DFT results

GGA-PBEsol predicts that Y₂ScInP₄ [I4̄m2, No. 119] has an electronic density of states near the Fermi level (within about 0.2 eV) of 0.135 states/eV per atom. rigid-ion Morse (force field) gives alpha-cristobalite SiO₂ an elastic tensor component C44 of 69.61 GPa, a Hill-averaged Poisson ratio of -0.148, a polycrystalline longitudinal sound velocity of 5.247 km/s, a S-wave velocity of the polycrystalline material of 3.943 km/s and an elastic Debye temperature θD of 532.1 K. Measurements on SiO2 (P41212) find a C44 of 67.2 GPa (single crystal, Brillouin scattering), a Poisson's ratio of -0.16 (α-cristobalite, average over directions) and a Debye temperature of 475 K (cristobalite, low-temperature limit). Measurements on SiO2 (amorphous) find a longitudinal speed of sound of 6000 m/s (293 K, inelastic X-ray scattering) and a transverse speed of sound of 3.76 km/s. LDA predicts that MnCu₂Pt₂Pd₄ [Imm2, No. 44] has a magnetic moment per atom of 0.47 μ_B/atom. r²SCAN gives WGe₂ [I4/mmm, No. 139] ((110) plane strained biaxially by -1.2%) a mean atomic volume of 14.8 Å3/atom.